DFT results

compound & symmetry & system & method & result & experimental value \\
\hline
(11-20)-oriented Pt2InBi surface & P-6m2, #187 & - & r²SCAN & workfunction 4.39 eV & - \\
NiTiTe2 & Cmce, #64 & - & r2SCAN+rVV10 & volume 22.7 A^3/atom & - \\
Nb5Ge3B & P63/mcm & - & r²SCAN & modulus of rigidity (G) 120 GPa; Young's modulus E 300 GPa & - \\
CaCd7O8 & P-6m2, #187 & - & HSE & volume 15.4 A^3/atom & - \\
Y3InO & Pm-3m, #221 & - & r²SCAN & E_form -1.57 eV per atom & - \\
(201)-oriented SrCd3O4 surface & Cmmm, #65 & - & r²SCAN & surface energy per unit area 0.59 J/m2 & - \\
Ag16ScGa8Al7Se32 & I-4, #82 & - & HSEsol & volume 24.3 A^3/atom & - \\
ordered Ga0.2Al0.8Sb & R3m, #160 & - & r2SCAN+rVV10 & modulus of rigidity (G) 33 GPa; Young's modulus E 82 GPa & - \\
Cu3Sn & Cmcm & - & r²SCAN & modulus of rigidity (G) 46 GPa; Young's modulus E 124 GPa & shear modulus = 46.7 GPa (by the pulse-echo method), Young's modulus = 123.2 GPa (by the pulse-echo method) \\
(210)-oriented ThBi2 surface & Pnma, #62 & - & r²SCAN & workfunction 3.96 eV & - \\
Nb3C & Pmmn, #59 & O_i & r²SCAN & binding energy of an extra oxygen atom to the host lattice 3.30 eV; ΔV_rel(O_i) 6.1 Å³; O-induced change in net cell magnetic moment (one atom added) 0.00 Bohr magnetons & - \\
Na2Ca2(CO3)3 & Amm2, #38 & - & r²SCAN & bulk elastic modulus 68 GPa & bulk modulus = 56.6 GPa (single crystal, single-crystal X-ray diffraction to 14 GPa) \\